Simulation summary

In₂Ga₂AsSb₂P (space group Pm) by PBEsol -> aggregate compressional wave velocity V_P 4.119 km/s, v_t (polycrystal) 2.272 km/s, Debye temperature from elastic constants 249.8 K
Ti3Ir (space group Fm-3m) by HSE06 -> aggregate compressional wave velocity V_P 5.191 km/s, v_t (polycrystal) 2.147 km/s, Debye temperature from elastic constants 291.8 K; vs experiment: Ti3Ir (Pm-3n): Debye temperature 238 K (calorimetric, specific heat)
AlIn3P2Sb2 (space group Cm) by PBEsol -> aggregate compressional wave velocity V_P 4.304 km/s, v_t (polycrystal) 2.337 km/s, Debye temperature from elastic constants 255.4 K
WTiSiGe₃ (space group Amm2) by PBEsol -> aggregate compressional wave velocity V_P 6.146 km/s, v_t (polycrystal) 3.809 km/s, Debye temperature from elastic constants 509.6 K
BeZn₂SeTeS (space group Cm) by PBEsol -> aggregate compressional wave velocity V_P 4.720 km/s, v_t (polycrystal) 2.583 km/s, Debye temperature from elastic constants 310.2 K
Nb-Mo compound NbMo (space group Pm3̄m) by PET-OMAD-S (machine-learned potential) -> aggregate compressional wave velocity V_P 5.365 km/s, v_t (polycrystal) 2.429 km/s, Debye temperature from elastic constants 321.6 K; vs experiment: Nb0.5Mo0.5 (alloy, bcc, Im-3m): Debye temperature 380 K (calorimetric)
NaRa2O6I (space group Fm-3m) by PET-MAD-S 1.6 (machine-learned potential) -> aggregate compressional wave velocity V_P 4.203 km/s, v_t (polycrystal) 2.474 km/s, Debye temperature from elastic constants 328.6 K
LaAg4In (space group F-43m) by MACE-MPA-0 (machine-learned potential) -> aggregate compressional wave velocity V_P 3.386 km/s, v_t (polycrystal) 1.620 km/s, Debye temperature from elastic constants 195.0 K
Zn3IrSn8 (space group Pm-3m) by MACE-MPA-0 (machine-learned potential) -> aggregate compressional wave velocity V_P 3.011 km/s, v_t (polycrystal) 1.202 km/s, Debye temperature from elastic constants 139.4 K
Mg₆Ga₂N (magnesium gallium nitride) (space group Fm3̄m) by PET-OMAD-S (machine-learned potential) -> aggregate compressional wave velocity V_P 5.549 km/s, v_t (polycrystal) 3.169 km/s, Debye temperature from elastic constants 403.0 K
Cd₂Mg₃ZnTe₆ (cadmium magnesium zinc telluride) (space group P1) by r²SCAN -> aggregate compressional wave velocity V_P 3.582 km/s, v_t (polycrystal) 1.792 km/s, Debye temperature from elastic constants 186.0 K
BaCoIrO₆ (barium cobalt iridium oxide) (space group P312) by LDA -> aggregate compressional wave velocity V_P 4.907 km/s, v_t (polycrystal) 2.419 km/s, Debye temperature from elastic constants 340.3 K